NaZn2GaO4 (I-42m), +2% biaxial strain in the (110) plane by DFT-HSE06 -> computed smallest direct gap 3.296 eV
BaSrAg2P2 (P-3m1), -3.6% biaxial strain in the (0001) plane by DFT-HSE06 -> computed smallest direct gap 1.008 eV, energy relative to the unstrained cell 35.64 meV/atom, mean in-plane stress, positive in tension -7.680 GPa
B₃N₂P (I4̄m2), uniaxial strain ∥ [110]: -1.6% by DFT-HSE06 -> computed smallest direct gap 2.561 eV
Li₂Ga₂S₃Se (C2), [001], [010] shear strain component = +6.75% by DFT-HSE06 -> computed smallest direct gap 3.890 eV
RbSr2O6At (R-3) by DFT-r2SCAN -> computed smallest direct gap 2.171 eV
Sn₇S₂Se₂Te₃ (C2/m) by r2SCAN0 (remark: doubtful: the k-mesh, or the interpolation on it, may be too coarse) -> computed smallest direct gap 0.595 eV
Tl₂ZrF₆ (P3̄m1), (0001) plane strained biaxially by +3% by DFT (LDA) -> computed smallest direct gap 4.944 eV
WMo2S2Se4 (Cm), +2.4% uniaxial strain along [010] by GFN1-xTB (tight binding) -> computed smallest direct gap 1.359 eV
K2BaTa2O7 (I4/mmm) by TPSSh -> computed smallest direct gap 3.358 eV
BeCd₂O₃ (Imm2), cell parameters taken from BeZn₂O₃ by PBEsol+D3(BJ) -> computed smallest direct gap 0.699 eV
Ca₂Mg₂SiGe (Pmc2₁) by TASK -> computed smallest direct gap 0.661 eV
La2Al2O2Se3S (Pmc21), on the lattice of La2Ga2O2Se3S by DFT-PBEsol -> computed smallest direct gap 1.489 eV
In₂AlP₃ (Cmc2₁) by vdW-DF3-opt1 -> computed smallest direct gap 1.322 eV
hexagonal ZnTe (P6₃mc) by HSEsol -> computed smallest direct gap 2.123 eV [experiment: ZnTe (P63mc): band gap = 2.3 eV (nanostructure, micro-photoluminescence of single nanowires at room temperature)]
InAlTe₃ (P2₁/m) by SOGGA -> computed smallest direct gap 0.546 eV
Ag2Al2SeS3 (C2) by DFT-HSE06 -> computed smallest direct gap 2.911 eV
InAl₂NP₂ (Imm2), at 8 GPa by AM05 -> computed smallest direct gap 1.152 eV
YAuSSe (Cmm2) by LDA+U -> computed smallest direct gap 0.377 eV
LaThN₂I (P2₁/m), at 2 GPa by optB88-vdW -> computed smallest direct gap 2.333 eV
Hf₃Si₃N₈ (R3̄m) by DFT-HSE06 -> computed smallest direct gap 3.006 eV
Au₂ZnSiTe₄ (I4̄) by DFT-r2SCAN -> computed smallest direct gap 0.158 eV
Ga₆P₂As₃Sb (P4̄m2), (001) plane strained biaxially by +3% by DFT-r2SCAN -> computed smallest direct gap 0.719 eV
Mg2Si (Fm-3m), -1.2% uniaxial strain along [001] by r2SCANh -> computed smallest direct gap 2.921 eV, energy relative to the unstrained cell 1.224 meV/atom, uniaxial stress, positive in tension -1.515 GPa [experiment: unstrained Mg2Si (fluorite, Fm-3m): smallest direct gap = 2.1 eV (Γ15 to Γ1 transition, from optical spectra)]
MgZnSSe (P-4m2), +3% biaxial strain in the (001) plane by DFT-HSE06 -> computed smallest direct gap 3.068 eV